ZrCu2P2 (P-3m1) | r²SCAN | G 67 GPa | Young's modulus E 173 GPa
Mg2Al2Te2S3 (P-3m1) | HSE | theoretical smallest valence-to-conduction band separation at the same k-point 3.65 eV | theoretical SOC-corrected band gap 2.69 eV
Na₅H₇Se₄O₁₈ (P1̄, No. 2) | DD-RSH-CAM with spin-orbit coupling | theoretical DD-RSH-CAM direct–fundamental gap difference E_g,dir − E_g 0.00 eV
full-Heusler Ni₂ZrGa(110), NM calculation | r2SCAN+rVV10 | work function φ 3.94 eV
YGaTeO₆ (P3̄1c, No. 163) | HSE | theoretical smallest valence-to-conduction band separation at the same k-point 5.43 eV
Pd₃Sn₂(010) (Ibam, No. 72), slab: large | the study of adsorption in HSE06+D4 (starting from r2SCAN's structures) | energy of adsorption of CO from the D4-corrected HSE06 hybrid functional -0.634 eV
KSrCeBiO₆ (P1̄, No. 2) | r²SCAN | magnetization M 0.00 μB per atom
In₂Ti₂O₇ (Fd3̄m, No. 227) | DD-RSH-CAM with spin-orbit coupling | theoretical energy band gap 2.65 eV
TeSe₄ (Cc, No. 9) | HSE | theoretical energy band gap 1.26 eV; vs experimental value: TeSe4 (amorphous): optical gap = 1.48 eV (film, 298 K, Tauc plot)
VFe₄(113) (Fmmm, No. 69) | r²SCAN | surface energy per unit area 2.72 J/m²
rocksaline MgWN₂ | r²SCAN | theoretical energy band gap 1.18 eV
AgHg2GaTe4 (I-42m) | r²SCAN | density 6.84 g cm⁻³ | energy relative to competing phases 3 meV/atom | cohesive energy 2.23 eV per atom
Mg₂GaSbN₄ (Pc, No. 7), Mn_Mg center | r2SCAN, against HSE06's band edges | donor energy level below the bottom of the conduction band 1.62 eV | deepest defect level measured from the nearest band edge 1.28 eV
In₂SnS(111) (I4̄2d, No. 122) | r2SCAN+rVV10 | surface energy per unit area 0.59 J/m²
PrHgTl(112̄1) (P6̄2m, No. 189) | r²SCAN | r2SCAN-calculated energy of nondissociative adsorption of CH₄ -0.24 eV
Tc₃Mn₄Ga₂(011̄) (P1̄, No. 2) | r²SCAN | surface energy per unit area 1.87 J/m²
Al2BiP (I-42d) | HSE | formation energy from the elements -0.33 eV per atom
cubic trizirconium tetranitride(100) | r²SCAN (remark: may be polar) | surface energy per unit area 2.00 J/m²
MgHgO2 (R-3m) | r²SCAN | r2SCAN-calculated ε_inf 4.84
ZrTa₂Al₄(103) (I4/mmm, No. 139) | r²SCAN | work function φ 3.96 eV
Y₃AlO (Pm3̄m, No. 221) | r²SCAN | mean atomic volume 21.0 Å^3/atom
rubidium metavanadate (RbVO₃) (Pbcm, No. 57) | HSE | theoretical smallest valence-to-conduction band separation at the same k-point 4.72 eV; vs experimental value: band gap = 3.1 eV (powder, 295 K, diffuse reflectance)
CsCl-type YCu(210) | r²SCAN | work function φ 3.29 eV
La₄O (P4̄3m, No. 215), NM calculation | r²SCAN | formation energy from the elements -1.12 eV per atom